Calculated properties

r2SCAN gives rhombohedral ThUC2 (thorium uranium carbide) in R-3m a V/N of 17 Å³ per atom.
In the lab, BaZnO2 (P3121) shows a volume of 16.84 Å³/atom (diffraction). r2SCAN predicts that trigonal barium zincate in P3_121 has a V/N of 17 Å³ per atom.
r2SCAN+rVV10 gives monoclinic BaCd2I6 (barium cadmium iodide) in P2/c a V/N of 42 Å³ per atom.
r2SCAN predicts that rhombohedral BeCaAsF in R-3m has a V/N of 16 Å³ per atom.
r2SCAN+rVV10 gives trigonal Sr2PbSe3 (strontium lead selenide) in P-3m1 a V/N of 30 Å³ per atom.
r2SCAN predicts that BaSrTi2N4 in P4mm has a V/N of 15 Å³ per atom.
r2SCAN+rVV10 predicts that tetragonal tetrachlorosilane in I4_1/amd has a V/N of 29 Å³ per atom.
PBEsol gives cubic YMgHgIn intermetallic in F-43m a V/N of 23 Å³ per atom.
r2SCAN predicts that orthorhombic Pt9Si (platinum silicide) in Cmmm has a V/N of 16 Å³ per atom.
r2SCAN predicts that orthorhombic Ti7Rh9 intermetallic in Cmm2 has a V/N of 15 Å³ per atom.
r2SCAN+rVV10 gives rhombohedral AcCaN2H in R3m a V/N of 15 Å³ per atom.
HSE06 gives trigonal LiSnCN3 in P3m1 a V/N of 13 Å³ per atom.
r2SCAN+rVV10 predicts that rhombohedral LiScS2O8 in R3 has a V/N of 14 Å³ per atom.
r2SCAN+rVV10 gives CsZr2Te6 in Immm a V/N of 33 Å³ per atom.
r2SCAN gives hexagonal YbMgGa intermetallic in P-62m a V/N of 23 Å³ per atom.
PBEsol gives orthorhombic Li3MgCd2P3 (lithium magnesium cadmium phosphide) in Imm2 a V/N of 18 Å³ per atom.
r2SCAN predicts that hexagonal Bi2O3H3F3 in P-6 has a V/N of 12 Å³ per atom.
r2SCAN+rVV10 predicts that cubic Cd3PbO (cadmium lead oxide) in Pm-3m has a V/N of 20 Å³ per atom.
r2SCAN+rVV10 predicts that monoclinic Li2HfBr6 (lithium hafnium bromide) in C2/m has a V/N of 27 Å³ per atom.
r2SCAN gives rhombohedral WKCs2O3F3 in R3m a V/N of 19 Å³ per atom.
r2SCAN+rVV10 gives tetragonal ZrBaTeS2 in P4/nmm a V/N of 29 Å³ per atom.
r2SCAN gives tetragonal YZrN2 (yttrium zirconium nitride) in P4/mmm a V/N of 13 Å³ per atom.
r2SCAN predicts that tetragonal SnSbTe in P4/nmm has a V/N of 31 Å³ per atom.
Experimentally, NaI (Fm-3m) has a volume of 33.90 Å³/atom (diffraction). r2SCAN+rVV10 predicts that rhombohedral sodium iodide in R-3m has a V/N of 33 Å³ per atom.